YFe₂Ge₂ (I4/mmm, tetragonal) was studied in DFT-r2SCAN, where its theoretical Eg equals 0.0 eV. Measurements on it find a band gap of 0 eV (a metal, no gap).

Within DFT-HSE06, K₆ZnO₄ (P6₃mc, hexagonal) is found to have a theoretical Eg of 3.0 eV.

Pb₂YTaO₆ (C2/m, monoclinic) was studied in DFT-HSE06, where its theoretical Eg equals 3.1 eV.

ordered Rb₀.₅K₀.₅InCl₄ (I4̄, tetragonal) was studied in DFT-HSE06, where its theoretical Eg equals 5.0 eV.

Within DFT-HSE06, Li₃MoCl₆ (P3̄1c, trigonal) is found to have a theoretical Eg of 3.7 eV.

Ag2CuTe2S6 (C2/m) was studied in DFT-HSE06, where its theoretical Eg equals 0.0 eV.

Within DFT-r2SCAN, SrCoNiP₂ (I4̄m2, tetragonal) is found to have a theoretical Eg of 0.0 eV.

PdSO3 (C2/m) was studied in DFT-HSE06, where its theoretical Eg equals 2.3 eV.

Within DFT-HSE06, Zn₂Co₃O₈ (P6₃mc, hexagonal) is found to have a theoretical Eg of 2.3 eV.

Pt₄Cu₃ (R3, rhombohedral) was studied in DFT-r2SCAN, where its theoretical Eg equals 0.0 eV.

Y4GeTeS2 (P2/m) was studied in DFT-HSE06, where its theoretical Eg equals 0.0 eV.

CuMn₃Sn₂S₈ (R3m, rhombohedral) was studied in DFT-HSE06, where its theoretical Eg equals 0.0 eV.

Within DFT-HSE06, Mg₂AuAs (Amm2, orthorhombic) is found to have a theoretical Eg of 0.0 eV.

NiMn(SeO4)2 (P-3m1) was studied in r2SCAN+U, where its theoretical Eg equals 3.0 eV.

BiMg₂RhO₆ (R3, rhombohedral) was studied in DFT-HSE06, where its theoretical Eg equals 1.0 eV.

MgNi₂RuC (P4/mmm, tetragonal) was studied in DFT-HSE06, where its theoretical Eg equals 0.0 eV.